DFT results

According to TPSS, Co3Pt2Si10 [I4/mmm, No. 139] (biaxially strained by -0.5% in the (100) plane) has an average DOS within approximately ±0.4 eV of the Fermi level of 0.229 states/eV per atom.
According to SevenNet-l3i5 (machine-learned potential), BaRhAgAs2 [I-4m2, No. 119] (biaxially strained by +3% in the (001) plane, cell otherwise fixed) has an E_strained − E_unstrained of 18.11 meV/atom and a ⟨σ∥⟩ (tension positive) of 4.021 GPa.
At the PBE level, face-centered cubic Zn shows a calculated VBM–CBM gap of 0.00 eV. When Zn (P63/mmc) is measured, the band gap is 0 eV (a metal, no gap).
According to SevenNet-l3i5 (machine-learned potential), La2ScTiO6 [P4/mmm, No. 123] has a min. optical phonon freq. at Γ (imag. as negative) of -109.0 cm-1.